Simulation summary

Crystal; Symmetry; Case; Functional; Remark; Calculated band gap [eV]; experimental value
MgTi2P2O10; P21/c; +2.25% shear strain between [010] and [100]; DFT-PBEsol; -; 3.23; unstrained MgTi2P2O10 (P21/c): band gap 3.37 eV (powder, diffuse reflectance)
AlGa3N4; Pm, no. 6; -; PBE+D3; -; 2.41; Al0.25Ga0.75N (alloy, amorphous): optical gap 4.1 eV (film, from transmission cutoff near 300 nm, UV-visible transmission)
Heusler LiAg2In; -; +1% axial strain in the [111] direction; DFT (LDA); -; 0.00; -
MnAl3; Pm-3m; -; LDA (VWN); -; 0.00; MnAl3 (phase not stated): band gap 0 eV (metallic, no gap)
LiLa4CuO8; Cmmm, no. 65; uniaxially strained by +2.4% along [100], zero transverse strain; DFT (LDA); doubtful; 0.66; -
tetradymite-type Sb2SeTe2; R-3m; -; DFT-PBE; -; 0.00; band gap 0.34 eV (296 K, optical transmission)
Cu6STe5; Pmm2, no. 25; (001) in-plane biaxial strain of +1%; PBE+D3(BJ); -; 0.00; -
Y3LuO6; R3, no. 146; -; DFT-PBEsol; -; 4.29; -
Y3Sc4N7; C2/m, no. 12; ordered C2/m structure with 52% unlike-atom pairs; DFT-r2SCAN; -; 0.50; -
CdI2-type hafnium diselenide; -; (0001) in-plane biaxial strain of +1.6%; B3PW91; -; 1.48; unstrained HfSe2 (CdI2-type layered hexagonal, P-3m1): band gap 1.22 eV (single crystal, 300 K, optical absorption)
Ti2Nb3VN6; Cm, no. 8; (001) in-plane biaxial strain of -1%; DFT-r2SCAN; -; 0.00; -
HfZrN2; P-1, no. 2; -; DFT-PBE; -; 0.00; -